{"compound": "La3Au3As2PH3", "space_group": "R3", "method": "r2SCAN", "volume [Å³/atom]": 18.5}
{"compound": "InSb2AlAs4", "space_group": "I-4, #82", "method": "PBEsol+D3(BJ)", "remark": "doubtful: it includes the strain energy of another functional's geometry", "energy of formation [eV/atom]": 0.23}
{"compound": "TaZr3S8", "space_group": "R-3m, #166", "system": "neutral sulfur vacancy defect (next to 1 Ta and 2 Zr), 24-atom simulation cell, with respect to the elemental phases", "method": "PET-OMAD-S (machine-learned potential)", "remark": "doubtful: it includes the strain energy of another functional's geometry", "defect formation energy [eV]": 3.45}
{"compound": "Ga2In3N5", "space_group": "Imm2, #44", "method": "r2SCAN", "lattice constant a [Å]": 3.374, "lattice constant b [Å]": 16.93, "lattice constant c [Å]": 4.825}
{"compound": "AuIr2La3Mg3 (10-10)", "space_group": "P-62m, #189", "system": "d_slab = 13.1 Å", "method": "HISS", "calculated band gap [eV]": 0.00}
{"compound": "L12 AlNi3", "method": "HSEsol", "density of states within about 0.4 eV of the Fermi level [states/eV per atom]": 0.246, "spin polarisation near the Fermi level [%]": -5.62, "largest spin moment on one atom [μB]": 0.501, "lab value": "ordered moment 0.075 μB (cubic Cu3Au type (L1_2), for Ni, magnetisation)"}
{"compound": "TaAu5", "space_group": "P-62m", "system": "(10-10) surface, 17.1 Å film", "method": "optB88-vdW", "work function [eV]": 5.19}
{"compound": "CaZrSiGeO7", "space_group": "P1", "method": "MACE-MPA-0 (machine-learned potential)", "volume [Å³/atom]": 13.5}
{"compound": "Pb2SrTe3 (11-20)", "space_group": "P-3m1, #164", "system": "d_slab = 11.5 Å", "method": "sX-LDA", "remark": "doubtful: it includes the strain energy of another functional's geometry", "surface energy [J/m2]": 0.55}
{"compound": "SnTe3", "space_group": "P4/nmm", "system": "(101) surface, 8.3 Å film", "method": "HSE06", "remark": "doubtful: it includes the strain energy of another functional's geometry", "surface energy [J/m2]": 0.16}
{"compound": "perovskite VScO3", "system": "neutral vanadium vacancy defect, 40-atom simulation cell, with respect to the elemental phases", "method": "r2SCAN+rVV10", "remark": "doubtful: it includes the strain energy of another functional's geometry", "defect formation energy [eV]": 3.49}
{"compound": "Al4AgMgBa2", "space_group": "C2/m, #12", "method": "BEEF-vdW", "calculated band gap [eV]": 0.00}
{"compound": "IrCs2Cl4Br2 (100)", "space_group": "I4/mmm, #139", "system": "d_slab = 11.1 Å", "method": "LDA", "net moment [μB/atom]": 0.11}
{"compound": "Cu2ZrSi2", "space_group": "Fmmm, #69", "method": "SCAN", "density of states within about 0.4 eV of the Fermi level [states/eV per atom]": 0.235}
{"compound": "AlB2-type ScB2 (10-11)", "space_group": "P6/mmm, #191", "system": "d_slab = 4.3 Å", "method": "vdW-DF3-opt2", "density of states within about 0.2 eV of the Fermi level [states/eV per atom]": 0.686}
{"compound": "CoSnMgF6 (11-20)", "space_group": "P312, #149", "system": "d_slab = 10.6 Å", "method": "PBEsol", "ionization energy [eV]": 5.14}
{"compound": "In3SbSe2", "space_group": "I4/mmm, #139", "method": "LDA", "remark": "doubtful", "density of states within about 0.4 eV of the Fermi level [states/eV per atom]": 0.307}
{"compound": "AgBa2 (10-10)", "space_group": "P-3m1, #164", "system": "d_slab = 12.3 Å", "method": "TM", "remark": "doubtful: it includes the strain energy of another functional's geometry", "surface energy [J/m2]": 0.48}
{"compound": "A15 SnNb3", "space_group": "Pm-3n, #223", "system": "tantalum incorporated on the niobium sublattice, 1 out of 24", "method": "LDA", "remark": "doubtful: the cells may differ in a second way, such as a distortion that only some of them made, so their differences needn't come from the stated change", "density of states within about 0.4 eV of the Fermi level [states/eV per atom]": 1.161}
{"compound": "FeMnCaGe2 (100)", "space_group": "I-4m2, #119", "system": "d_slab = 7.7 Å", "method": "HSE12s", "density of states within about 0.2 eV of the Fermi level [states/eV per atom]": 0.390, "spin polarisation near the Fermi level [%]": 9.76, "largest spin moment on one atom [μB]": 4.059}
{"compound": "Sn2Cu3Co3", "space_group": "Pmmm, #47", "method": "PBEsol+DMFT", "largest lasting moment of a d shell in the paramagnet [μB]": 0.792, "largest instantaneous moment of a d shell [μB]": 1.518, "mass enhancement of the quasiparticles": 2.132}
{"compound": "Ti5Ge3", "space_group": "P63/mcm, #193", "system": "nickel incorporated on the germanium sublattice, 1 out of 12", "method": "r2SCAN+rVV10", "substitution energy [eV]": 1.65}
{"compound": "W2MoVO8", "space_group": "Cmm2", "system": "(010) surface, 6.8 Å film", "method": "r2SCAN", "surface energy [J/m2]": 1.11}
{"compound": "GaAl4P4As", "space_group": "Imm2", "system": "(100) surface, 3.9 Å film", "method": "HSE06", "mean distance to the nearest neighbour [Å]": 2.297, "distance between the film's outermost nuclei [Å]": 2.711, "shortest distance between two atoms [Å]": 2.281}
{"compound": "GaPt2CaSi (100)", "space_group": "P4/nmm, #129", "system": "d_slab = 8.3 Å", "method": "r2SCAN", "calculated band gap [eV]": 0.00}
{"compound": "Al3Fe2Ca", "space_group": "Cmcm, #63", "system": "neutral aluminum vacancy defect (8-fold site), supercell size: 24 atoms", "method": "PBEsol", "density of states within about 0.4 eV of the Fermi level [states/eV per atom]": 0.741, "spin polarisation near the Fermi level [%]": -26.91, "net spin moment of the cell [μB]": 10.9, "largest spin moment on one atom [μB]": 1.634}
{"compound": "MnLaSbO6 (11-20)", "space_group": "P312, #149", "system": "d_slab = 10.2 Å", "method": "r2SCAN", "net moment [μB/atom]": 0.33}
{"compound": "Ta3Nb3In2", "space_group": "I4mm", "method": "vdW-DF-cx", "density of states within about 0.4 eV of the Fermi level [states/eV per atom]": 0.649}
{"compound": "PdPtSi2", "space_group": "P21/m, #11", "method": "PBEsol", "energy of formation [eV/atom]": -0.70}
{"compound": "SnHfS4", "space_group": "Pmc21, #26", "system": "sheet, 1-layer-thick film", "method": "PET-OMAD-S+D3(BJ) (machine-learned potential)", "cleavage energy [J/m2]": 0.52}
{"compound": "Sn2Ni4Sr", "system": "(101) film, thickness t ≈ 8 Å", "method": "rev-vdW-DF2", "density of states within about 0.2 eV of the Fermi level [states/eV per atom]": 0.752}
{"compound": "Hg3SnS4", "space_group": "I-42m, #121", "method": "PBEsol", "lowest optical phonon at the zone centre (negative if imaginary) [cm⁻¹]": 21.25}